Calculated properties

Formula  Space group  Theory  Result  experiment
KNa₂CuO₂  I4mm  PBEsol+D4  elastic tensor component C11 78.43 GPa; elastic tensor component C12 14.65 GPa; elastic tensor component C13 36.28 GPa; elastic tensor component C33 50.09 GPa; elastic tensor component C44 -1.03 GPa  -
fcc Co  -  PBE  elastic tensor component C11 301.0 GPa; elastic tensor component C12 176.3 GPa; elastic tensor component C44 148.7 GPa; ν_VRH 0.292; polycrystalline longitudinal sound velocity 6.335 km s⁻¹; S-wave velocity of the polycrystalline material 3.430 km s⁻¹  C11 = 225 GPa (298 K), C12 = 160 GPa (298 K), C44 = 92 GPa (298 K), Poisson's ratio = 0.337 (β (fcc), 298 K); Co (P63/mmc): longitudinal speed of sound = 5.827 km/s (298 K); Co (fcc + hcp): transverse speed of sound = 2.98 km/s (polycrystal, cast, mixed 33% fcc and 67% hcp)